## orthorhombic FePtPdCu [F222, orthorhombic]
optPBE-vdW results
D(E) averaged from about 0.4 eV below to about 0.4 eV above EF: 0.611 states/eV per atom
spin polarisation near the Fermi level: -47.41 %
largest on-site spin moment: 3.150 Bohr magnetons

## V3Mo2 [Fmmm]
r2SCAN meta-GGA results
D(E) averaged from about 0.4 eV below to about 0.4 eV above EF: 1.043 states/eV per atom
maximum zone-centre phonon frequency ω_max of the modelled cell: 294.5 cm⁻¹

## cubic Si3P4 [Fd-3m, cubic]
WC results
remark: doubtful
D(E) averaged from about 0.4 eV below to about 0.4 eV above EF: 0.383 states/eV per atom

## tetragonal Y3Co2Ni [P4/mmm, tetragonal]
mBEEF results
D(E) averaged from about 0.4 eV below to about 0.4 eV above EF: 0.516 states/eV per atom
spin polarisation near the Fermi level: 7.91 %
largest on-site spin moment: 1.422 Bohr magnetons

## La4AgAl [P4/mmm]
revTPSS results
D(E) averaged from about 0.4 eV below to about 0.4 eV above EF: 1.184 states/eV per atom

## monoclinic Ta2NbV3AsP5 [Cm, monoclinic]
AM05 results
D(E) averaged from about 0.4 eV below to about 0.4 eV above EF: 0.357 states/eV per atom

## tetragonal TiAlN2 [P4/mmm, tetragonal]
DFT (PBEsol) results
D(E) averaged from about 0.4 eV below to about 0.4 eV above EF: 0.268 states/eV per atom
G_Hill: 193.9 GPa
polycrystalline Young's modulus (Hill): 470.6 GPa
maximum zone-centre phonon frequency ω_max of the modelled cell: 641.2 cm⁻¹
ΔH_mix relative to AlN (Fm-3m) and TiN (Fm-3m): 165.7 meV per atom
Voigt-Reuss-Hill Poisson ratio ν_VRH: 0.213
experiment: Ti0.5Al0.5N (alloy): Young's modulus = 450 GPa (film, approximate, sputtered coating, residual stress -1.5 GPa)

## monoclinic LaYGaGe [C2, monoclinic]
HSEsol+SOC results
D(E) averaged from about 0.4 eV below to about 0.4 eV above EF: 0.560 states/eV per atom

## MgLu3O [R-3m], on the lattice of MgGd3O
optB88-vdW+U results
D(E) averaged from about 0.4 eV below to about 0.4 eV above EF: 0.746 states/eV per atom

## rhombohedral Nb3MoS8 [R3m, rhombohedral], (0001) in-plane biaxial strain of -1.5%
vdW-DF-cx results
D(E) averaged from about 0.4 eV below to about 0.4 eV above EF: 0.646 states/eV per atom

## rhombohedral Mo3PdSe8 [R-3, rhombohedral]
v2-sregTM results
D(E) averaged from about 0.4 eV below to about 0.4 eV above EF: 0.402 states/eV per atom
spin polarisation near the Fermi level: -33.73 %
largest on-site spin moment: 1.521 Bohr magnetons

## cubic Au [Fm-3m, cubic]
DFT (PBEsol) results
D(E) averaged from about 0.4 eV below to about 0.4 eV above EF: 0.320 states/eV per atom
G_Hill: 24.49 GPa
polycrystalline Young's modulus (Hill): 70.22 GPa
single-crystal elastic constant C11: 193.9 GPa
single-crystal elastic constant C12: 166.8 GPa
single-crystal elastic constant C44: 36.39 GPa
experiment: shear modulus = 28.5 GPa (fcc), Young's modulus = 79 GPa, C11 = 194 GPa (single crystal), C12 = 163.8 GPa (fcc, single crystal, 298 K, adiabatic), C44 = 45.4 GPa (single crystal, 0 K)

## monoclinic SiS2F5 [C2/m, monoclinic]
MS-B86bl results
D(E) averaged from about 0.4 eV below to about 0.4 eV above EF: 0.139 states/eV per atom

## tetragonal HfZr3V4Ge4 [I4mm, tetragonal]
AM05 results
D(E) averaged from about 0.4 eV below to about 0.4 eV above EF: 0.505 states/eV per atom

## orthorhombic Zr2Ta2SiGe [Imma, orthorhombic], (001) in-plane biaxial strain of +1%
DFT-LDA results
D(E) averaged from about 0.4 eV below to about 0.4 eV above EF: 0.457 states/eV per atom

## Sc3SnO [Pm-3m]
DFT (PBEsol) results
D(E) averaged from about 0.4 eV below to about 0.4 eV above EF: 0.946 states/eV per atom

## cubic Y6InBiC2 [Fm-3m, cubic]
BEEF-vdW results
D(E) averaged from about 0.4 eV below to about 0.4 eV above EF: 0.467 states/eV per atom
maximum zone-centre phonon frequency ω_max of the modelled cell: 446.4 cm⁻¹

## orthorhombic MgMnPt2 [Pmmm, orthorhombic]
DFT-LDA results
D(E) averaged from about 0.4 eV below to about 0.4 eV above EF: 0.414 states/eV per atom
largest on-site spin moment: 3.749 Bohr magnetons

## η-AuSn4 [Ccce, orthorhombic]
DFT-LDA results
D(E) averaged from about 0.4 eV below to about 0.4 eV above EF: 0.451 states/eV per atom

## orthorhombic LaLuAg2Cu2Zn6 [Imm2, orthorhombic]
SG4 results
D(E) averaged from about 0.4 eV below to about 0.4 eV above EF: 0.460 states/eV per atom

## orthorhombic YLuCo2C2 [Fmmm, orthorhombic]
r2SCAN meta-GGA results
D(E) averaged from about 0.4 eV below to about 0.4 eV above EF: 0.460 states/eV per atom
spin polarisation near the Fermi level: -21.87 %
maximum zone-centre phonon frequency ω_max of the modelled cell: 851.4 cm⁻¹
largest on-site spin moment: 1.172 Bohr magnetons
ΔH_mix relative to YCoC (P42/mmc) and LuCoC (P42/mmc): 4.984 meV per atom

## orthorhombic Ti4Bi2Sb5As [Amm2, orthorhombic], (010) in-plane biaxial strain of +2.4%
HSEsol results
D(E) averaged from about 0.4 eV below to about 0.4 eV above EF: 0.269 states/eV per atom
energy difference ΔE with respect to the unstrained lattice: 15.07 meV per atom
avg. in-plane stress (+ = tension): 4.690 GPa

## HfCuAl2 [C2/m]
r2SCAN meta-GGA results
D(E) averaged from about 0.4 eV below to about 0.4 eV above EF: 0.352 states/eV per atom

## tetragonal Y2RuNi [P4/mmm, tetragonal]
HSE06 hybrid DFT results
D(E) averaged from about 0.4 eV below to about 0.4 eV above EF: 0.326 states/eV per atom

## orthorhombic Ba2CuPdSn6 [Amm2, orthorhombic]
rev-vdW-DF2 results
D(E) averaged from about 0.4 eV below to about 0.4 eV above EF: 0.362 states/eV per atom
ΔH_mix relative to BaPdSn3 (I4mm) and BaCuSn3 (I4mm): -2.127 meV per atom

## tetragonal HfTiTa2Ge2 [I4mm, tetragonal]
HSEsol+SOC results
D(E) averaged from about 0.4 eV below to about 0.4 eV above EF: 0.396 states/eV per atom

## monoclinic YLu3B4 [Cm, monoclinic]
DFT (PBEsol) results
D(E) averaged from about 0.4 eV below to about 0.4 eV above EF: 0.599 states/eV per atom
G_Hill: 59.35 GPa
polycrystalline Young's modulus (Hill): 141.8 GPa
maximum zone-centre phonon frequency ω_max of the modelled cell: 958.8 cm⁻¹
ΔH_mix relative to YB (Cmcm) and LuB (Cmcm): 4.351 meV per atom
Voigt-Reuss-Hill Poisson ratio ν_VRH: 0.195

## monoclinic Ti10AlGa [C2/m, monoclinic]
TM results
D(E) averaged from about 0.4 eV below to about 0.4 eV above EF: 1.244 states/eV per atom
ΔH_mix relative to Ti5Al (Cmmm) and Ti5Ga (Cmmm): 0.695 meV per atom

## Ti6Mo2CuNi3 [I4mm]
AM05 results
D(E) averaged from about 0.4 eV below to about 0.4 eV above EF: 1.121 states/eV per atom

## PdNi [R-3m]
DFT-LDA results
D(E) averaged from about 0.4 eV below to about 0.4 eV above EF: 1.610 states/eV per atom
spin polarisation near the Fermi level: -54.28 %
largest on-site spin moment: 0.794 Bohr magnetons

## TaV2Ru3Co3Pt3 [P-1]
HSEsol results
D(E) averaged from about 0.4 eV below to about 0.4 eV above EF: 0.352 states/eV per atom
ΔH_mix relative to VRuCoPt (Pmmm) and TaRuCoPt (Pmmm): 14.45 meV per atom

## TiNbRu2 [C2/m]
WC results
D(E) averaged from about 0.4 eV below to about 0.4 eV above EF: 1.164 states/eV per atom